zinc-blende BP (space group #216) ((001) biaxial strain, ε = +1.2%) was studied in PET-OMat-S (machine-learned potential), where its orientation-averaged phonon thermal conductivity at 300 K equals 370.9 W/m·K, its κ_lat ⊥ c at 300 K equals 370.9 W/m·K, its κL,c(300 K) equals 370.9 W/m·K and its mean κ_lat of the monoisotopic crystal at T = 300 K equals 411.9 W/m·K. In experiments on unstrained BP (F-43m), the thermal conductivity is 490 W/(m K). In experiments on unstrained BP (cubic, F-43m), the thermal conductivity is 500 W/(m K) (298 K). In experiments on unstrained BP (zincblende, F-43m), the thermal conductivity is 4.6 W/(cm K).
Within PBEsol, rock-salt SrS (space group Fm-3m) is found to have an orientation-averaged phonon thermal conductivity at 300 K of 12.55 W/m·K and a mean κ_lat of the monoisotopic crystal at T = 300 K of 12.65 W/m·K.
calcite-type ScBO3 was studied in PET-MAD-S 1.6 (machine-learned potential), where its orientation-averaged phonon thermal conductivity at 300 K equals 15.97 W/m·K, its κ_lat ⊥ c at 300 K equals 15.70 W/m·K, its κL,c(300 K) equals 16.51 W/m·K and its mean κ_lat of the monoisotopic crystal at T = 300 K equals 16.13 W/m·K. Experiment gives it a thermal conductivity of 23 W/(m K) (along c, 300 K, absolute steady-state longitudinal heat flow).
cubic BN (space group #216) (P = 4 GPa) was studied in PET-OMat-S (machine-learned potential), where its orientation-averaged phonon thermal conductivity at 300 K equals 803.2 W/m·K and its mean κ_lat of the monoisotopic crystal at T = 300 K equals 1651 W/m·K. Measurements on BN (zincblende, F-43m) at ambient pressure find a thermal conductivity of 7.4 W/(cm K), or 740 W/(m K).
Within PET-MAD-S 1.6 (machine-learned potential), the lithium fluoride LiF ((111) biaxial strain, ε = -1%) is found to have an orientation-averaged phonon thermal conductivity at 300 K of 16.40 W/m·K, a κ_lat ⊥ c at 300 K of 16.15 W/m·K, a κL,c(300 K) of 16.91 W/m·K and a mean κ_lat of the monoisotopic crystal at T = 300 K of 16.53 W/m·K. Experiment gives unstrained LiF (Fm-3m) a thermal conductivity of 0.113 W/(cm K) (single crystal, at 273 or 293 K) and a thermal conductivity of 0.1 W/(cm K), or 10 W/(m K) (273 K, lattice part, isotopically pure 7Li).
rhombohedral ordered Ga0.5Al0.5N (space group #160) was studied in PET-OMat-S+D3(BJ) (machine-learned potential), where its orientation-averaged phonon thermal conductivity at 300 K equals 154.3 W/m·K, its κ_lat ⊥ c at 300 K equals 171.3 W/m·K, its κL,c(300 K) equals 120.4 W/m·K and its mean κ_lat of the monoisotopic crystal at T = 300 K equals 167.8 W/m·K.
Within PET-OMAD-S (machine-learned potential), tetragonal cadmium magnesium sulfide CdMg2S3 (space group #119) is found to have an orientation-averaged phonon thermal conductivity at 300 K of 8.608 W/m·K, a κ_lat ⊥ c at 300 K of 9.945 W/m·K and a mean κ_lat of the monoisotopic crystal at T = 300 K of 8.835 W/m·K.
Within PET-OMAD-S (machine-learned potential), the indium phosphide InP is found to have an orientation-averaged phonon thermal conductivity at 300 K of 59.24 W/m·K and a mean κ_lat of the monoisotopic crystal at T = 300 K of 59.86 W/m·K. In experiments on it, the thermal conductivity is 70 W/(m K) (zincblende, 298 K).
Within PET-OMat-S (machine-learned potential), the cadmium telluride CdTe is found to have an orientation-averaged phonon thermal conductivity at 300 K of 5.824 W/m·K and a mean κ_lat of the monoisotopic crystal at T = 300 K of 5.929 W/m·K. In experiments on CdTe (F-43m), the thermal conductivity is 0.06 W/(cm K) (298 K, approximate value).
tetragonal ordered Sc0.5In0.5N (space group #115) (+1.2% uniaxial deformation along [001]) was studied in PET-MAD-S 1.6 (machine-learned potential), where its orientation-averaged phonon thermal conductivity at 300 K equals 63.25 W/m·K, its κ_lat ⊥ c at 300 K equals 72.22 W/m·K, its κL,c(300 K) equals 45.30 W/m·K and its mean κ_lat of the monoisotopic crystal at T = 300 K equals 63.58 W/m·K.
Within PBEsol, NaCl-type CaSe is found to have an orientation-averaged phonon thermal conductivity at 300 K of 15.16 W/m·K and a mean κ_lat of the monoisotopic crystal at T = 300 K of 16.52 W/m·K.
Within PET-OMAD-S (machine-learned potential), half-Heusler YNiSb is found to have an orientation-averaged phonon thermal conductivity at 300 K of 8.286 W/m·K and a mean κ_lat of the monoisotopic crystal at T = 300 K of 8.480 W/m·K. Measurements on it find a thermal conductivity of 2.3 W/(m K) (300 K, lattice part).